Simulation summary

Compound; Space group; System; Theory; Remark; Result; experiment
rock-salt NaCl; -; under biaxial strain of +2.4% in the (110) plane; DFT (LDA); -; mean atomic volume 21.2 Å^3/atom; unstrained NaCl (Fm-3m): volume 21.99 Å³/atom (293 K, diffraction)
HgCu2GeTe2SSe; Cm; under uniaxial strain of +2.4% in the [001] direction, other dimensions fixed; DFT (LDA); -; "density of states within about 0.2 eV of the Fermi energy 0.110 states/eV per atom; energy difference ΔE with respect to the unstrained lattice 4.402 meV per atom; uniaxial normal stress (compression negative) 2.387 GPa"; -
AlGa2P2As; Imm2; under biaxial strain of +1% in the (010) plane; DFT-r2SCAN; -; mean atomic volume 21.4 Å^3/atom; -
KSrHgAs; F-43m; -; WC; -; calculated direct gap E_g,dir 0.846 eV; -
La3YO8; Cm; -; DFT-r2SCAN; -; ΔH_f -3.10 eV/atom; -
CrB-type YGe; Cmcm; -; DFT-HSE06; -; mean atomic volume 22.6 Å^3/atom; -
Ir2CoNi; C2/m; -; DFT (LDA); -; "density of states within about 0.2 eV of the Fermi energy 1.521 states/eV per atom; mean carrier speed at the Fermi energy 3.035 10⁵ m/s; spin polarization around the Fermi energy -11.12 %; largest local magnetic moment (spin contribution) 1.374 Bohr magnetons"; -
AlAsSnSe; P3m1; -; PBEsol+D3(BJ); doubtful: it relaxed to a cell whose proportions differ from the given one's by over 8%; lowest q = 0 optical phonon frequency ν_opt (minus sign if imaginary) 53.05 cm⁻¹; -